Computed values

compound & symmetry & system & method & remark & result & experiment \\
\hline
triclinic C14H12O8S4 & P-1 & +0.5% uniaxial strain along [001] & rVV10 & doubtful: the cell isn't fully relaxed & harmonic mean of the directional hole effective masses 2.147 m_e; strain energy per atom 0.058 meV per atom; uniaxial stress (+ tensile, − compressive) 0.069 GPa & - \\
trigonal TaW2S2Se4 & P3m1 & at 4 GPa & rVV10 & - & calculated VBM–CBM gap 0.00 eV & - \\
tetragonal ZrCdMg2 & P4/mmm & - & GGA-PBEsol & - & lowest optical-branch frequency at the BZ center (negative for an imaginary mode) 118.1 cm⁻¹ & - \\
orthorhombic Ag3SCl2 & Immm & - & HSE06 hybrid DFT & - & calculated VBM–CBM gap 0.00 eV & - \\
cubic perovskite SrWO3 & - & - & GGA-PBEsol & - & average volume per atom 12.5 Å3/atom & - \\
orthorhombic Ca2C3 & Pnnm & - & MACE-MPA-0 (machine-learned potential) & - & formation energy -0.12 eV per atom & - \\
Ga4Y3N7 & R3m & - & HSEsol & - & calculated smallest direct gap 1.866 eV; harmonic mean of the directional hole effective masses 0.581 m_e & - \\
rhombohedral ordered Ge0.8Sn0.2Se0.4Te0.6 & R-3m & - & PET-OMat-S (machine-learned potential) & - & average volume per atom 26.3 Å3/atom & - \\
Li10Zn4O9 & P42/nmc & +1.5% biaxial strain in the (001) plane, other dimensions held & HSE06 hybrid DFT & - & avg. NN distance rNN 1.940 Å; minimum first-shell distance around Zn 1.989 Å; maximum first-shell bond length around zinc 2.021 Å & - \\
monoclinic Cd2SnS3 & C2/m & C2/m order & MACE-MPA-0 (machine-learned potential) & - & Hill-averaged shear modulus GH 20.78 GPa; Young's modulus (Voigt–Reuss–Hill average) 56.15 GPa; highest Gamma-point phonon wavenumber of the calculated cell 240.3 cm⁻¹; total energy with respect to the Immm-ordered phase -2.842 meV per atom; Poisson's ratio (Hill) 0.351; longitudinal wave velocity of the polycrystalline aggregate 4.079 km s⁻¹ & - \\
trigonal CoNi2CuSn4 & P3m1 & - & AM05 & doubtful: it includes the strain energy of another functional's geometry & formation energy -0.18 eV per atom & - \\
tetragonal Hf4O5 & I4/m & - & WC & doubtful: it includes the strain energy of another functional's geometry & formation energy -2.72 eV per atom & - \\
tetragonal ScRhSnAl4 & P4/mmm & -1% biaxial strain in the (100) plane & SOGGA & - & average volume per atom 17.3 Å3/atom & - \\
trigonal La2STeH2 & P-3m1 & +2% uniaxial strain along [1-100] & MVS & - & calculated VBM–CBM gap 2.24 eV & - \\
monoclinic Cd6S2SeTe3 & Cm & -1% biaxial strain in the (001) plane & MS2 & - & harmonic mean of the directional hole effective masses 0.218 m_e; strain energy per atom 1.399 meV per atom; average of the two in-plane principal stresses (tension taken as positive) -0.558 GPa & - \\
cubic Au7Al & Fm-3m & - & r2SCAN meta-GGA & - & average volume per atom 17.2 Å3/atom & - \\
tetragonal Ba2OTe & P4/nmm & -3% biaxial strain in the (001) plane, other dimensions held & GAM & - & absorption edge at α = 10 μm⁻¹ 2.843 eV; reflectance R at λ = 589 nm 21.86 %; n at 589 nm 2.753; imaginary refractive index (589 nm) 0.085; n at 193 nm 1.362; imaginary refractive index (193 nm) 1.828 & - \\
Pb2CdS2Se & Imm2 & +1.5% shear strain between [001] and [100] & MACE-MPA-0 (machine-learned potential) & - & strain energy per atom 0.344 meV per atom; shear stress τ 0.290 GPa & - \\
trigonal ordered ZrSe1.6Te0.4 & P3m1 & - & DFT-LDA & - & electronic DOS in a window of about ±0.4 eV centered on the Fermi energy 0.229 states/eV per atom & - \\
FrK2NbO4 & I-42m & +3% shear strain between [110] and [001] & HSE06 hybrid DFT & - & calculated smallest direct gap 5.072 eV; harmonic mean of the directional hole effective masses 2.810 m_e; strain energy per atom 0.776 meV per atom; shear stress τ 0.382 GPa & - \\
monoclinic HfGe2Si3N8 & Cc & - & GGA-PBEsol & - & lowest optical-branch frequency at the BZ center (negative for an imaginary mode) 88.38 cm⁻¹; average high-frequency dielectric constant 5.030; directionally averaged long-wavelength refractive index 2.243 & - \\
hexagonal Rh3GaGe2 & P6/mmm & - & GGA-PBEsol & - & lowest optical-branch frequency at the BZ center (negative for an imaginary mode) -118.3 cm⁻¹ & - \\
3R-MoS2 & R3m & - & HSE06+D3 & - & calculated smallest direct gap 2.287 eV; harmonic mean of the directional hole effective masses 0.716 m_e & MoS2 (2H, P63/mmc): hole mass = 0.8 m_e (in the basal plane, 20 K, ARPES) \\
tetragonal Ti3MoRu2 & P4/mmm & - & GGA-PBEsol & - & elastic tensor component C33 373.5 GPa; elastic tensor component C44 76.98 GPa; Poisson's ratio (Hill) 0.321; longitudinal wave velocity of the polycrystalline aggregate 6.293 km s⁻¹; polycrystalline shear wave velocity 3.230 km s⁻¹; Debye temperature from elastic constants 441.7 K & - \\